orthorhombic TiTaCu2 (space group Pmmm, no. 47); WC; mean density of states in a window of roughly ±0.2 eV centred on EF 0.934 states/eV per atom; mean Fermi velocity ⟨vF⟩ 4.016 10⁵ m/s
AlB3N4 (space group P-43m); PBEsol; Poisson's ratio from the Hill-averaged bulk and shear moduli 0.192; Vickers hardness (empirical model) 36.83 GPa; polycrystalline P-wave velocity 13.63 km/s; transverse sound velocity vt of the polycrystalline aggregate 8.418 km/s; Debye temperature derived from elastic moduli 1448 K
CsHgBr3 (space group Pm-3m); r2SCAN (remark: doubtful); average volume per atom 35.3 Å³ per atom [lab value: volume = 38.42 Å³/atom (diffraction)]
zincblende zinc oxide, +2.4% axial strain in the [110] direction; r2SCAN; average volume per atom 11.9 Å³ per atom [lab value: unstrained ZnO (P63mc): volume = 11.80 Å³/atom (diffraction)]
iron pyrite (FeS2); PBE; average volume per atom 13.2 Å³ per atom [lab value: volume = 13.25 Å³/atom (diffraction)]
rocksalt lithium hydride; PBEsol; shear modulus (VRH average) 45.67 GPa; E_Hill 97.52 GPa; C11 92.22 GPa; C12 10.27 GPa; C44 49.10 GPa [lab value: shear modulus = 35.9 GPa (polycrystal, 298 K, 6Li isotope, ultrasound), Young's modulus = 79.3 GPa (polycrystal, 298 K, 7Li isotope, Voigt average of single-crystal constants, ultrasound), C11 = 67.5 GPa (NaCl type, single crystal, 298 K, 7Li isotope, ultrasonic), C12 = 15.4 GPa (single crystal, 298 K, 7Li isotope, adiabatic), C44 = 42.4 GPa (single crystal, ultrasonic sound velocity)]
trigonal ordered Ga0.25Al0.75Sb (space group P3m1, no. 156); PBEsol (remark: without LO-TO splitting); highest Γ-point phonon frequency 324 cm^-1
ThCr2Si2-type ScCo2Si2; PBEsol; bulk modulus B0 171 GPa
AlBN2 (space group P-4m2), +1.5% biaxial strain in the (001) plane; mBJ; calculated smallest direct gap 4.415 eV
ThCr2Si2-type SrCo2Si2 (space group I4/mmm); PBEsol; mean density of states in a window of roughly ±0.2 eV centred on EF 0.454 states/eV per atom; shear modulus (VRH average) 68.51 GPa; E_Hill 163.4 GPa; C11 210.9 GPa; C12 69.22 GPa; C13 58.39 GPa
wurtzite AlN (space group P63mc), +1.5% biaxial strain in the (0001) plane; r2SCAN; average volume per atom 10.6 Å³ per atom [lab value: unstrained AlN (P63mc): volume = 10.43 Å³/atom (diffraction)]
ZrCoBi (space group F-43m); PET-OMat-S (machine-learned potential); lattice thermal conductivity at room temperature, averaged over x, y and z 15.96 W m-1 K-1; mean phonon thermal conductivity κph at room temperature, excluding phonon-isotope scattering 16.30 W m-1 K-1 [lab value: thermal conductivity = 8.9 W/(m K) (polycrystal, 295 K, less the electrons' part, laser flash)]
anatase (titanium dioxide); PBEsol; minimum optical phonon frequency ω_min at the Γ point (imaginary modes negative) 139.6 cm^-1; lattice thermal conductivity at room temperature, averaged over x, y and z 9.801 W m-1 K-1; κ_lat ⊥ c at room temperature 11.62 W m-1 K-1; c-axis lattice thermal conductivity at room temperature 6.166 W m-1 K-1; mean phonon thermal conductivity κph at room temperature, excluding phonon-isotope scattering 9.831 W m-1 K-1 [lab value: TiO2 (I41/amd): thermal conductivity = 13.9 W/(m K) (film, 345 nm, in the basal plane, 295 K, beam-offset time-domain thermoreflectance), thermal conductivity = 4.3 W/(m K) (film, 345 nm, along c, 295 K, time-domain thermoreflectance); TiO2 (anatase, I41/amd): thermal conductivity = 5.7 W/(m K) (300 nm polycrystalline sputtered film, through-thickness, electrical conductivity below 3 S/m, pulsed light heating thermoreflectance)]
scheelite-type NaO4I; PET-OMAD-S (machine-learned potential); minimum optical phonon frequency ω_min at the Γ point (imaginary modes negative) 78.24 cm^-1
tetragonal CsBr2F (space group P4/mmm, no. 123), (001) in-plane biaxial strain of +3%; r2SCAN; strain along the (001) plane normal -0.445 %
trigonal AuPd2In (space group P-3m1, no. 164), in the AuAg2In lattice; PBEsol; bulk modulus B0 84 GPa
C11b Ti2Pd; MEAM (force field) (remark: doubtful: it relaxed to a cell whose proportions differ from the given one's by over 8%; without LO-TO splitting); highest Γ-point phonon frequency 264 cm^-1
AlSb (aluminum antimonide), (001) in-plane biaxial strain of +4.5%; PBEsol; average volume per atom 30.3 Å³ per atom [lab value: unstrained AlSb (F-43m): volume = 28.86 Å³/atom (diffraction)]
tetragonal TiPdSi (space group P4/nmm, no. 129); MACE-MPA-0 (machine-learned potential); C44 74.85 GPa; Poisson's ratio from the Hill-averaged bulk and shear moduli 0.316; polycrystalline P-wave velocity 5.593 km/s; transverse sound velocity vt of the polycrystalline aggregate 2.901 km/s; Debye temperature derived from elastic moduli 386.5 K
trigonal YAlN2 (space group P3m1, no. 156), (0001) in-plane biaxial strain of +2%; PBEsol (remark: doubtful); hole eff. mass (directional harmonic avg.) 2.178 m_0
tetragonal RhCoNiAl3 (space group P4mm, no. 99); PBEsol; transverse sound velocity vt of the polycrystalline aggregate 3.714 km/s; Debye temperature derived from elastic moduli 537.2 K
NaCl-type rubidium iodide; PBEsol; Poisson's ratio from the Hill-averaged bulk and shear moduli 0.294; polycrystalline P-wave velocity 2.232 km/s; transverse sound velocity vt of the polycrystalline aggregate 1.206 km/s; Debye temperature derived from elastic moduli 109.8 K [lab value: Poisson's ratio = 0.304 (rock salt, 295 K, Hill average of measured single-crystal constants, ultrasonic pulse), longitudinal speed of sound = 2.25 km/s (at 298 K), transverse speed of sound = 1.198 km/s (298 K), Debye temperature = 103 K (0 K)]
T2-MgAl2C2; r2SCAN; average volume per atom 11.4 Å³ per atom [lab value: volume = 11.49 Å³/atom (298 K, diffraction)]
cubic InW3 (space group Fm-3m, no. 225); r2SCAN; average volume per atom 16.9 Å³ per atom
zincblende aluminum phosphide, +1% axial strain in the [001] direction; GW (G0W0@LDA); calculated smallest direct gap 3.925 eV [lab value: unstrained AlP (zincblende, F-43m): smallest direct gap = 3.62 eV (298 K)]
rhombohedral Mg2SiGeO6 (space group R3, no. 146); BLYP+D3(BJ); calculated band gap 4.19 eV
Ag (silver); PBEsol; mean Fermi velocity ⟨vF⟩ 14.12 10⁵ m/s; isotropically averaged Drude plasma energy 9.193 eV; directionally averaged resistivity–mean free path product 8.375 10⁻¹⁶ Ω m² [lab value: plasma energy = 8.81 eV]
In (space group I4/mmm), +3% uniaxial strain along [100]; PBEsol; average volume per atom 25.7 Å³ per atom [lab value: unstrained In (I4/mmm): volume = 26.02 Å³/atom (diffraction)]
hR3-calcium disilicide, -1.2% axial strain in the [1-100] direction; PBEsol; mean density of states in a window of roughly ±0.2 eV centred on EF 0.246 states/eV per atom; mean Fermi velocity ⟨vF⟩ 4.096 10⁵ m/s; isotropically averaged Drude plasma energy 2.470 eV; directionally averaged resistivity–mean free path product 39.67 10⁻¹⁶ Ω m²; strain energy 1.080 meV per atom; σ (uniaxial, tension positive) -1.374 GPa
cubic MoSTe (space group F-43m, no. 216); PBEsol; bulk modulus B0 62 GPa
B1 yttrium arsenide; PBEsol; lattice constant a 5.750 Å; ρ 5.723 g/cm^3; average distance from each atom to its closest neighbor 2.875 Å; average nearest-neighbor distance around As (CN = 6) 2.875 Å [lab value: a = 5.786 Å (NaCl type), density = 5.59 g/cm³ (298 K)]
tetragonal Al2GaN3 (space group I4/mmm, no. 139); PBEsol; average volume per atom 8.7 Å³ per atom